Simulation summary

With TPSS, we obtain for Co₃Ni (No. 187) a net spin moment of 1.40 Bohr magnetons per atom.
Calculations on C₂₂H₂₄S₂ (No. 2) (under 1 GPa) with PET-OMat-S+D3(BJ) (machine-learned potential) yield a cell volume per atom of 8.5 Å^3/atom. In experiments on C22H24S2 (P-1) at ambient pressure, the volume is 9.79 Å³/atom (300 K, diffraction).
Calculations on MgCd₂Hg₂Te₅ (No. 44) (biaxial ε_∥ = +4.5%, (001) plane) with DFT (PBEsol) yield an E_strained − E_unstrained of 14.93 meV per atom and a mean in-plane stress σ_∥ (positive = tensile) of 1.524 GPa.
With r2SCAN meta-GGA, we obtain for SiO₂ (No. 182) (uniaxial [112̄0] strain of -1.6%) a cell volume per atom of 15.5 Å^3/atom. Experimentally, unstrained SiO2 (P3121) has a volume of 12.56 Å³/atom (diffraction).
Calculations on PbTiAs₂O₈ (No. 12) (keeping the BaTiAs₂O₈ lattice) with r2SCAN meta-GGA yield an absorption edge at α = 10 μm⁻¹ of 3.567 eV, a reflectivity at 589 nm of 13.35 %, a 589 nm refractive index of 2.151, a k (589 nm) of 0.000, a 193 nm refractive index of 1.995 and a k (193 nm) of 1.248.
With r2SCAN meta-GGA, we obtain for Ti₅CrMn₆ (No. 71) a formation energy of -0.01 eV/atom.
Calculations on Hg₅STe₄ (No. 44) (biaxial ε_∥ = +2%, (010) plane) with DFT (PBEsol) yield a cell volume per atom of 33.4 Å^3/atom.
Calculations on C₂₈H₂₀N₂O₂S₂ (No. 14) with DD-r2SCANH yield a calculated VBM–CBM gap of 2.57 eV.
Calculations on double perovskite Ba₂UZnO₆ (biaxial ε_∥ = +1.5%, (001) plane) with HISS yield a calculated VBM–CBM gap of 4.45 eV.
Calculations on Hf2Ga3 (Cmcm) (+1.5% uniaxial strain along [010], other dimensions held) with DFT (PBEsol) yield a density of states N(E) averaged over approximately E_F ± 0.2 eV of 0.347 states/eV per atom and a uniaxial stress (tension positive) of 3.374 GPa.
Calculations on NiPt₃O₈ (No. 164) (biaxial ε_∥ = +0.75%, (0001) plane) with TASK yield a hole effective mass m_h* harmonically averaged over directions of 2.407 m_0.
Calculations on MnRhTe (No. 216) with SevenNet-l3i5 (machine-learned potential) yield an isotropic aggregate V_P of 4.105 km/s, a transverse sound velocity v_t of the polycrystalline aggregate of 1.291 km/s and a θ_D from the mean sound velocity of 162.4 K.